Computed values

MgHF (#31) by r²SCAN -> photon energy at which the absorption coefficient reaches 10 μm⁻¹ 6.235 eV, reflectance (589 nm) 5.182 %, refractive index n (λ = 589 nm) 1.589, optical extinction coefficient at a wavelength of 589 nm 0.000, refractive index n (λ = 193 nm) 2.215, optical extinction coefficient at a wavelength of 193 nm 0.300
antifluorite magnesium germanide (#225), under uniaxial strain of +2% in the [001] direction, other dimensions fixed by mTASK -> photon energy at which the absorption coefficient reaches 10 μm⁻¹ 3.172 eV, reflectance (589 nm) 29.17 %, refractive index n (λ = 589 nm) 3.349, optical extinction coefficient at a wavelength of 589 nm 0.000, refractive index n (λ = 193 nm) 0.957, optical extinction coefficient at a wavelength of 193 nm 2.550 [experiment: unstrained Mg2Ge (Fm-3m): refractive index 3.9 (at 550 nm, approximate value)]
MgPb3S2SeTe (#107) by HSE06 -> photon energy at which the absorption coefficient reaches 10 μm⁻¹ 2.045 eV, reflectance (589 nm) 41.22 %, refractive index n (λ = 589 nm) 4.499, optical extinction coefficient at a wavelength of 589 nm 0.612, refractive index n (λ = 193 nm) 1.371, optical extinction coefficient at a wavelength of 193 nm 1.921
Sn2SeTe (Cm) by HSE06 -> photon energy at which the absorption coefficient reaches 10 μm⁻¹ 1.467 eV, reflectance (589 nm) 52.42 %, refractive index n (λ = 589 nm) 5.439, optical extinction coefficient at a wavelength of 589 nm 2.064, refractive index n (λ = 193 nm) 0.944, optical extinction coefficient at a wavelength of 193 nm 2.122
Rb3RhH6 (#225), at a pressure of 3 GPa by HSEsol -> photon energy at which the absorption coefficient reaches 10 μm⁻¹ 5.551 eV, reflectance (589 nm) 9.362 %, refractive index n (λ = 589 nm) 1.882, optical extinction coefficient at a wavelength of 589 nm 0.000, refractive index n (λ = 193 nm) 2.078, optical extinction coefficient at a wavelength of 193 nm 1.374
carbon disulphide (CS2) (#64), at a pressure of 0.5 GPa by rev-vdW-DF2 -> photon energy at which the absorption coefficient reaches 10 μm⁻¹ 2.876 eV, reflectance (589 nm) 22.13 %, refractive index n (λ = 589 nm) 2.776, optical extinction coefficient at a wavelength of 589 nm 0.000, refractive index n (λ = 193 nm) 1.660, optical extinction coefficient at a wavelength of 193 nm 0.205
ilmenite-type ZnGeO3 (R-3), -2.25% biaxial strain in the (11-20) plane by r²SCAN -> photon energy at which the absorption coefficient reaches 10 μm⁻¹ 4.886 eV, reflectance (589 nm) 11.06 %, refractive index n (λ = 589 nm) 1.997, optical extinction coefficient at a wavelength of 589 nm 0.000, refractive index n (λ = 193 nm) 2.281, optical extinction coefficient at a wavelength of 193 nm 0.335
Ba2GeS3 (#15), fixed Sr2GeS3 cell by r²SCAN -> photon energy at which the absorption coefficient reaches 10 μm⁻¹ 2.634 eV, reflectance (589 nm) 24.84 %, refractive index n (λ = 589 nm) 2.987, optical extinction coefficient at a wavelength of 589 nm 0.001, refractive index n (λ = 193 nm) 1.678, optical extinction coefficient at a wavelength of 193 nm 1.340
BaYbCu2Se2F2 (#99), fixed BaEuCu2Se2F2 cell by HSE06 (remark: doubtful: the pseudopotential, basis or grid may have caused an error) -> photon energy at which the absorption coefficient reaches 10 μm⁻¹ 3.503 eV
Mg2SnSiAs4 (I-4), +1% biaxial strain in the (100) plane by PBEsol -> photon energy at which the absorption coefficient reaches 10 μm⁻¹ 1.765 eV, reflectance (589 nm) 43.01 %, refractive index n (λ = 589 nm) 4.205, optical extinction coefficient at a wavelength of 589 nm 1.557, refractive index n (λ = 193 nm) 1.190, optical extinction coefficient at a wavelength of 193 nm 2.429
gallium ferrite (FeGaO3) (#194) by r²SCAN -> photon energy at which the absorption coefficient reaches 10 μm⁻¹ 2.307 eV, reflectance (589 nm) 22.96 %, refractive index n (λ = 589 nm) 2.816, optical extinction coefficient at a wavelength of 589 nm 0.245, refractive index n (λ = 193 nm) 1.347, optical extinction coefficient at a wavelength of 193 nm 0.927
Y2Sc2InN5 (Immm) by HSE06 -> photon energy at which the absorption coefficient reaches 10 μm⁻¹ 2.669 eV, reflectance (589 nm) 26.36 %, refractive index n (λ = 589 nm) 3.111, optical extinction coefficient at a wavelength of 589 nm 0.019, refractive index n (λ = 193 nm) 2.672, optical extinction coefficient at a wavelength of 193 nm 1.320
SrMg2Te3 (P-3m1) by r²SCAN -> photon energy at which the absorption coefficient reaches 10 μm⁻¹ 3.044 eV, reflectance (589 nm) 24.49 %, refractive index n (λ = 589 nm) 2.959, optical extinction coefficient at a wavelength of 589 nm 0.001, refractive index n (λ = 193 nm) 1.585, optical extinction coefficient at a wavelength of 193 nm 2.356
BaSrBi2O6 (#8) by HSE06 -> photon energy at which the absorption coefficient reaches 10 μm⁻¹ 1.797 eV, reflectance (589 nm) 48.00 %, refractive index n (λ = 589 nm) 2.643, optical extinction coefficient at a wavelength of 589 nm 2.657, refractive index n (λ = 193 nm) 2.219, optical extinction coefficient at a wavelength of 193 nm 0.900
Ca2Si3O8 (#12), -0.5% biaxial strain parallel to (001) by B3PW91 -> photon energy at which the absorption coefficient reaches 10 μm⁻¹ 8.160 eV, reflectance (589 nm) 6.707 %, refractive index n (λ = 589 nm) 1.699, optical extinction coefficient at a wavelength of 589 nm 0.000, refractive index n (λ = 193 nm) 1.855, optical extinction coefficient at a wavelength of 193 nm 0.000
BiSbSi2O7 (#5) by PBEsol -> photon energy at which the absorption coefficient reaches 10 μm⁻¹ 3.744 eV, reflectance (589 nm) 15.02 %, refractive index n (λ = 589 nm) 2.265, optical extinction coefficient at a wavelength of 589 nm 0.004, refractive index n (λ = 193 nm) 2.075, optical extinction coefficient at a wavelength of 193 nm 1.275
lutetium(III) telluride (Lu2Te3) (#166) by r2SCAN+D3(BJ) -> photon energy at which the absorption coefficient reaches 10 μm⁻¹ 2.264 eV, reflectance (589 nm) 32.78 %, refractive index n (λ = 589 nm) 3.670, optical extinction coefficient at a wavelength of 589 nm 0.179, refractive index n (λ = 193 nm) 1.842, optical extinction coefficient at a wavelength of 193 nm 1.650
high-temperature barium metasilicate, -1.2% biaxial strain parallel to (001) by PBEsol -> photon energy at which the absorption coefficient reaches 10 μm⁻¹ 6.048 eV, reflectance (589 nm) 8.510 %, refractive index n (λ = 589 nm) 1.824, optical extinction coefficient at a wavelength of 589 nm 0.000, refractive index n (λ = 193 nm) 2.377, optical extinction coefficient at a wavelength of 193 nm 0.317 [experiment: unstrained BaSiO3 (P212121): refractive index 1.67]
CaSn2S3 (#164), at a pressure of 4.5 GPa by HSE06 -> photon energy at which the absorption coefficient reaches 10 μm⁻¹ 2.237 eV, reflectance (589 nm) 35.16 %, refractive index n (λ = 589 nm) 3.882, optical extinction coefficient at a wavelength of 589 nm 0.338, refractive index n (λ = 193 nm) 1.571, optical extinction coefficient at a wavelength of 193 nm 2.543
BaGeAs2O8 (#12), +1.6% biaxial strain parallel to (001) by HSE12 -> photon energy at which the absorption coefficient reaches 10 μm⁻¹ 6.577 eV, reflectance (589 nm) 7.009 %, refractive index n (λ = 589 nm) 1.720, optical extinction coefficient at a wavelength of 589 nm 0.000, refractive index n (λ = 193 nm) 2.067, optical extinction coefficient at a wavelength of 193 nm 0.084
LaAlHfO5 (#15) by PBEsol -> photon energy at which the absorption coefficient reaches 10 μm⁻¹ 4.892 eV, reflectance (589 nm) 13.13 %, refractive index n (λ = 589 nm) 2.137, optical extinction coefficient at a wavelength of 589 nm 0.000, refractive index n (λ = 193 nm) 2.501, optical extinction coefficient at a wavelength of 193 nm 0.851
RhBiSe (P213), at 1.5 GPa by B3PW91 -> photon energy at which the absorption coefficient reaches 10 μm⁻¹ 1.698 eV, reflectance (589 nm) 54.88 %, refractive index n (λ = 589 nm) 6.269, optical extinction coefficient at a wavelength of 589 nm 1.654, refractive index n (λ = 193 nm) 1.187, optical extinction coefficient at a wavelength of 193 nm 2.388
zinc-blende boron nitride by v2-sregTM -> photon energy at which the absorption coefficient reaches 10 μm⁻¹ 9.262 eV, reflectance (589 nm) 13.32 %, refractive index n (λ = 589 nm) 2.149, optical extinction coefficient at a wavelength of 589 nm 0.000, refractive index n (λ = 193 nm) 2.404, optical extinction coefficient at a wavelength of 193 nm 0.000 [experiment: refractive index 2.1 (300 K, infrared)]
potassium niobium oxide (KNbO3) (#221), under uniaxial strain of +1% in the [001] direction, other dimensions fixed by HSE06 -> photon energy at which the absorption coefficient reaches 10 μm⁻¹ 3.690 eV, reflectance (589 nm) 15.19 %, refractive index n (λ = 589 nm) 2.277, optical extinction coefficient at a wavelength of 589 nm 0.000, refractive index n (λ = 193 nm) 2.143 [experiment: unstrained KNbO3 (Amm2): refractive index 2.21 (single crystal)]